brownmillerite AlMnSr₂O₅, at T = 600 K by r²SCAN+U -> a-axis lattice thermal conductivity 1.3 W m-1 K-1, lattice contribution to the b-axis thermal conductivity 1.8 W m-1 K-1, lattice thermal conductivity along [001] 2.4 W m-1 K-1
AgCaP (space group Pnma) by r²SCAN -> Ca rms displacement from equilibrium along a, ⟨u_a²⟩^(1/2), at 298 K 0.090 Å, rms displacement of Ca along the b axis at 298 K 0.091 Å, root-mean-square displacement of calcium along the c axis at 298 K 0.089 Å, Ag rms displacement from equilibrium along a, ⟨u_a²⟩^(1/2), at 298 K 0.131 Å, rms displacement of Ag along the b axis at 298 K 0.111 Å, root-mean-square displacement of silver along the c axis at 298 K 0.100 Å
Tl₂TeS₃ (space group Pnma) by r²SCAN+rVV10 (remark: without LO-TO splitting) -> ω_max(Γ) 345 cm-1; vs measured: highest zone-centre phonon = 342 cm⁻¹ (far-infrared spectroscopy)
ScCuSi (space group Pnma) by r²SCAN -> temperature coefficient of resistance (TCR) at 300 K 0.39 % per K, 77 K resistivity 5.6 μΩ-cm, lowest 8 nm nanowire resistivity among the three axes at 300 K 72 μΩ-cm, electronic mean free path λ at T = 300 K weighted by contribution to the current 7.5 nm, Drude relaxation time at 300 K 23 fs, Wiedemann–Franz estimate of κe at T = 300 K 15 W m-1 K-1
Ba2Ti11O24 (space group P1) by r²SCAN (remark: signs depend on the cell's orientation) -> piezoelectric constant e11 0.18 C m⁻², piezoelectric constant e12 0.05 C m⁻², piezoelectric constant e13 -0.35 C m⁻², piezoelectric constant e14 -0.38 C m⁻², piezoelectric constant e15 -0.35 C m⁻², piezoelectric constant e16 0.10 C m⁻²
BaP₂ (space group P2₁/c), conduction electrons by HSE06+SOC -> largest ratio of power factor to scattering time at 300 K with a thermopower of at least 100 μV/K in magnitude 3.4 ×10¹⁰ W/(m K² s), largest ratio of power factor to scattering time at 600 K with a thermopower of at least 100 μV/K in magnitude 9.5 ×10¹⁰ W/(m K² s), largest ratio of power factor to scattering time at 900 K with a thermopower of at least 100 μV/K in magnitude 22 ×10¹⁰ W/(m K² s)
In₃BF₆ (space group Cmcm), conduction electrons by r²SCAN+SOC -> Seebeck coefficient α for a doping density of 1e+18/cm³ at 300 K -552 μV K⁻¹, Seebeck coefficient α for a doping density of 1e+19/cm³ at 300 K -355 μV K⁻¹, Seebeck coefficient α for a doping density of 1e+20/cm³ at 300 K -168 μV K⁻¹, Seebeck coefficient α for a doping density of 1e+21/cm³ at 300 K -50 μV K⁻¹
FeCa₂N₂ (space group C2/m), Ca 2p3/2 photoelectron line by HSE -> EB referred to the valence-band maximum (VBM) 343.93 eV
Ta3Si (space group P42/n) by r²SCAN -> root-mean-square displacement of tantalum along the c axis at 298 K 0.057 Å, 298 K rms displacement ⟨u_⊥c²⟩^(1/2) of tantalum atoms 0.058 Å, root-mean-square displacement of silicon along the c axis at 298 K 0.061 Å, 298 K rms displacement ⟨u_⊥c²⟩^(1/2) of silicon atoms 0.062 Å
FePO₄·H₂O (space group C2/c), at T = 600 K by r²SCAN+U -> κ_lat 2.9 W m-1 K-1, monoisotopic lattice thermal conductivity 2.9 W m-1 K-1, lattice contribution to the thermal conductivity with 100 nm grains 2.6 W m-1 K-1, phonon thermal diffusivity Dph 0.89 mm²/s, isochoric heat capacity per unit volume 3.27 MJ/(m³ K), heat-capacity-weighted phonon–phonon linewidth in per cent of frequency 5.6
Hf₂CaSrO₆ (space group Imm2) by r²SCAN (remark: signs depend on the cell's orientation) -> nonlinear optical coefficient d33 -1.31 pm/V, nonlinear optical coefficient d31 0.63 pm/V, nonlinear optical coefficient d32 0.41 pm/V
CaMgTe₂O₆ (space group C2/c), at T = 300 K by r²SCAN -> heat-carrier mean free path (median) 5.2 nm, median speed of heat-carrying phonons 1.8 km s⁻¹, κ-weighted median phonon relaxation time 3.3 ps
FeMoSi (space group F-43m), at T = 300 K by r²SCAN -> frequency at which the normalised accumulated lattice thermal conductivity for 100 nm crystallites reaches 50% 149 cm-1, frequency at which the normalised accumulated lattice thermal conductivity for 100 nm crystallites reaches 90% 281 cm-1
K2ZrGe2O7 (space group C2/c), at 600 K by r²SCAN -> upper cut-off frequency enclosing 50% of the integrated spectral thermal conductivity κ(ω) 59 cm-1, upper cut-off frequency enclosing 90% of the integrated spectral thermal conductivity κ(ω) 304 cm-1
wurtzite BAs (space group P63mc) by r²SCAN -> phonon free energy at 50 K 82 meV/atom, phonon free energy at 100 K 81 meV/atom, phonon free energy at 200 K 74 meV/atom, phonon free energy at 298 K 62 meV/atom, phonon free energy at 600 K -10 meV/atom, phonon free energy at 1000 K -158 meV/atom
VTa₂Ba₃O₉ (space group P-3m1), at T = 600 K by r²SCAN+U -> frequency at which the normalised accumulated lattice thermal conductivity for 100 nm crystallites reaches 50% 83 cm-1, frequency at which the normalised accumulated lattice thermal conductivity for 100 nm crystallites reaches 90% 327 cm-1